Computed values

DFT-HSE06 run on Cd3ZnSe4 [R3m], at 4 GPa (remark: without LO-TO splitting) finished: highest Γ-point phonon frequency = 240 cm⁻¹
DFT-PBEsol run on Ba2IrO4 [I4/mmm], +1% biaxial strain in the (110) plane finished: lowest zone-centre optic mode frequency (negative when imaginary) = 89.39 cm⁻¹
r²SCAN+rVV10 run on Ge2MoSiO6 [R3] finished: near-EF spin polarization = 99.98 %, largest atomic spin magnetic moment = 1.258 Bohr magnetons
DFT-HSE06 run on Cd3Mg2S5 [I-4m2] finished: calculated energy gap = 2.90 eV
SevenNet-l3i5 (machine-learned potential) run on Ta3NbNi4Ga4 [P-43m] finished: cell volume per atom = 15.7 Å3/atom
DFT-r2SCAN run on Cs2Rb2BeAsP [R3m], +1.5% biaxial strain in the (0001) plane finished: lowest zone-centre optic mode frequency (negative when imaginary) = 30.03 cm⁻¹
DFT-HSE06 run on BaAu2P4 [Fddd], +2% biaxial strain in the (010) plane finished: cell volume per atom = 23.8 Å3/atom [lab value: unstrained BaAu2P4 (Fddd): volume = 22.54 Å³/atom (293 K, diffraction)]
DFT (LDA) run on SbRh3 [Pm-3m] finished: cell volume per atom = 14.8 Å3/atom
DFT-r2SCAN run on GePbSi2C3Sn [Cm] finished: average nearest-neighbor distance around Si (CN = 3) = 1.957 Å, average nearest-neighbor distance around Pb (CN = 3) = 2.342 Å
WC run on ScMo5 [C2/m] finished: calculated energy gap = 0.00 eV
DFT-r2SCAN run on CaNb2O5 [Pmmn] finished: cell volume per atom = 13.7 Å3/atom
DFT-HSE06 run on SrCaHgGe [I-4m2] finished: ΔH_mix relative to Sr2HgGe (Fm-3m) and Ca2HgGe (Fm-3m) = 8.986 meV atom⁻¹
DFT-PBEsol run on YAl3O6 [R-3] finished: heat of formation = -3.06 eV per atom
DFT-r2SCAN run on Cd2Mg3ZnS6 [P1] finished: total (electronic + ionic) dielectric constant = 7.5
DFT-PBEsol run on NiAs-type titanium(II) sulfide, -2.4% uniaxial strain along [1-100] finished: lowest zone-centre optic mode frequency (negative when imaginary) = 253.8 cm⁻¹
DFT-PBEsol run on LaLuO3 [Pnma], +2% uniaxial strain along [100] (remark: without LO-TO splitting) finished: highest Γ-point phonon frequency = 612 cm⁻¹
DFT-HSE06 run on Li2BaSiS4 [I-42m], on the lattice of Li2RaSiS4 finished: calculated minimum direct energy gap = 3.777 eV
MACE-MPA-0 (machine-learned potential) run on Cs4KClI4 [Immm] finished: heat of formation = -1.73 eV per atom
DFT-r2SCAN run on Ga3Al2P4Bi [R3m] finished: crystal density = 4.423 g/cm^3, average distance from each atom to its closest neighbor = 2.394 Å, unit-cell parameter a = 3.976 Å, c-axis length = 49.03 Å, mean distance between the bismuth site and the 4 closest atoms = 2.631 Å
HSE12s run on GeSiC [P3m1], at 3 GPa finished: cell volume per atom = 13.7 Å3/atom
DFT-r2SCAN run on AlB2P2As [Imm2] finished: me* = 0.32 m_e
rev-vdW-DF2 run on InGaAlBSb4 [I-4] finished: cell volume per atom = 28.3 Å3/atom
DFT-PBEsol run on HgAlTlSnBr4 [Cm] finished: heat of formation = -0.63 eV per atom
DFT-PBEsol run on RhPtAl2 [Cmmm], on the lattice of RhNiAl2 (remark: without LO-TO splitting) finished: highest Γ-point phonon frequency = 375 cm⁻¹